Within Stillinger-Weber (force field), monoclinic Cd12Se9Te2S in Cm is found to have a Voigt–Reuss–Hill shear modulus of 29.43 GPa, a modulus of elasticity (Hill average) of 74.28 GPa, a highest phonon frequency at q = 0 for the cell used in the calculation of 345.4 cm⁻¹, an energy of mixing ΔE_mix (reference states: Cd4Se3Te and Cd4Se3S, both in space group Cm) of -0.994 meV/atom, a polycrystalline Poisson's ratio ν (Hill average) of 0.262 and a polycrystalline longitudinal elastic wave velocity vl of 3.996 km s⁻¹.
trigonal Sc9B3InSn2 in P-3m1 was studied in DFT-r2SCAN, where its E_form equals -0.64 eV atom⁻¹.
trigonal Ti3SrBa2O9 in P-3m1 was studied in DFT-HSE06, where its theoretical E_gap equals 3.25 eV.
a (11-20)-oriented trigonal Al2NP surface in P3m1 (film thickness 8.6 Å) was studied in DFT-r2SCAN, where its surface formation energy equals 0.39 J m-2.
orthorhombic Cd2BrCl3 in Fmm2 was studied in RPBE+D3 (remark: doubtful), where its directionally averaged hole effective mass (harmonic mean) equals 1.287 m_0.
I substituting for S in In2SeS in R3m (1 in 7) was studied in MACE-MPA-0+D3(BJ) (machine-learned potential), where its energy of substitution equals 0.15 eV.
A sheet of 3R-MoS2 in R3m (2 layers) was studied in DFT-PBEsol, where its conduction-band effective mass equals 0.44 m_0.
Within DFT-r2SCAN, the F_i^× defect in trigonal AlIn2P3 in P3m1 (24-atom supercell) is found to have a largest displacement magnitude among host-lattice atoms of 0.339 angstrom.
a (11-20)-oriented rhombohedral AlInPAs surface in R3m (film thickness 6.1 Å) was studied in WC (remark: doubtful: it includes the strain energy of another functional's geometry), where its surface formation energy equals 0.81 J m-2.
Within DFT-PBEsol, the (010) surface of NbVO5 in Cm (5.6 Å film) is found to have a surface formation energy of 0.56 J m-2.
Within HSE06@PBE, a (100)-oriented orthorhombic ZnHgCdTe3 surface in Imm2 (film thickness 4.5 Å) is found to have an electron affinity χ of 3.26 eV.
a (0001)-oriented hexagonal GdCl3 surface in P6_3/m (film thickness 6.1 Å) was studied in DFT-PBE, where its mean nearest-neighbour (NN) spacing equals 2.724 angstrom, its vertical distance between the film's topmost and bottommost nuclei equals 4.590 angstrom and its shortest nearest-neighbor distance equals 2.664 angstrom.
MnP-type NiSi in Pnma was studied in DFT-PBE, where its E_form equals -0.49 eV atom⁻¹. Measurements on NiSi (Pnma) find a formation enthalpy of -86.3 kJ/mol.
The Cd_Ga defect in tetragonal AlGaSb2 in P-4m2 (25% Cd-doped) was studied in DFT-PBE, where its a-axis length equals 4.430 angstrom, its c-axis lattice parameter equals 6.257 angstrom, its ⟨dNN⟩ (dopant site, 4-fold coordination) equals 2.775 angstrom and its per-atom volume change ΔV/V0 equals 1.881 %.
Within DFT-PBE, the P_Ge defect in cubic GeSn7 in P-43m (1/4 substitution) is found to have an a-axis length of 6.546 angstrom, a ⟨dNN⟩ (dopant site, 4-fold coordination) of 2.702 angstrom and a per-atom volume change ΔV/V0 of -0.078 %.
a (010)-oriented orthorhombic ZrHf3O8 surface in Immm (film thickness 10.3 Å) was studied in DFT-PBE, where its surface formation energy equals 1.10 J m-2.
A (10-10) film of ZrN (about 8 Å thick, with Ta for the outermost Zr) was studied in rev-vdW-DF2, where its theoretical E_gap equals 0.00 eV.
Within DFT-PBE, a (110)-oriented cubic FeNbSb surface in F-43m (film thickness 8.4 Å) (remark: doubtful) is found to have a work function φ of 4.14 eV.
The V_W^× defect in hexagonal WTaSe4 in P-6m2 (24-atom supercell) was studied in PBE+D3(BJ), where its avg. 1NN radial relaxation around the defect (+ outward, − inward) equals -0.013 angstrom and its largest displacement magnitude among host-lattice atoms equals 0.067 angstrom.
Within DFT-PBE, rhombohedral NbAu3SeS3 in R3m is found to have a K0 of 35 GPa.
a (001)-oriented monoclinic Cu6Ag surface in C2/m (film thickness 11.5 Å) was studied in DFT (LDA) (remark: doubtful: it includes the strain energy of another functional's geometry), where its surface formation energy equals 2.57 J m-2.
Within rev-vdW-DF2, orthorhombic SnGeSe2 in Pmc2_1 is found to have an a-axis length of 4.033 angstrom, a lattice constant b of 4.444 angstrom and a c-axis lattice parameter of 11.34 angstrom.
The Si_C^× defect in tetragonal Si2CGe in P-4m2 (relative to the pure elements, supercell of 32 atoms) was studied in DFT-PBE (remark: doubtful: it includes the strain energy of another functional's geometry), where its formation energy E_f equals -0.21 eV.
Within DFT-PBEsol, a neutral La vacancy in C15 Mg2La in Fd-3m (24-atom cell) is found to have an electronic DOS in a window of about ±0.4 eV centered on the Fermi energy of 1.036 states/eV per atom.
Within PBE+D3(BJ), a two-dimensional crystal of SnGeS2TeSe (remark: doubtful: it includes the strain energy of another functional's geometry) is found to have a mixing enthalpy ΔH_mix with respect to SnGeS2Se2 and SnGeS2Te2 in the same 2D structure of 9.268 meV/atom.
a (110)-oriented cubic GaMg2Li surface in Fm-3m (film thickness 4.6 Å) was studied in DFT-PBEsol (remark: doubtful), where its electronic DOS in a window of about ±0.2 eV centered on the Fermi energy equals 0.265 states/eV per atom.
Within DFT-PBEsol, the S_Pt^× defect in monoclinic PtSnS4 in P2/m (biaxially strained by -2.25% in (001) (hexagonal {10-10}), supercell of 24 atoms, referenced to the elemental phases) (remark: doubtful: it includes the strain energy of another functional's geometry) is found to have a formation energy E_f of 2.23 eV.
A two-dimensional crystal of monoclinic SnSSe in Cm (1 monolayer) was studied in r2SCAN+D3(BJ), where its cleavage energy equals 0.28 J m-2.
Within DFT-PBEsol, fluorite-type CuAl2 (remark: doubtful: it includes the strain energy of another functional's geometry) is found to have an E_form of -0.18 eV atom⁻¹. As measured, CuAl2 (θ, I4/mcm) has a formation enthalpy of -40.2 kJ/mol.
Within DFT-PBE, the (100) surface of Sr2MgWO6 in I4/m (5.6 Å film) (remark: doubtful: it includes the strain energy of another functional's geometry) is found to have a surface formation energy of 1.08 J m-2.
tetragonal GaTe in I4/mcm was studied in MACE-MPA-0 (machine-learned potential), where its atomic volume equals 28.7 Å^3/atom. In experiments on GaTe (C2/m), the volume is 29.94 Å³/atom (diffraction).
InTe in P63/mmc was studied in r2SCAN+rVV10, where its conduction-band effective mass equals 0.27 m_0. Experiment gives InTe (tetragonal, I4/mcm) an electron mass of 0.09 m_e.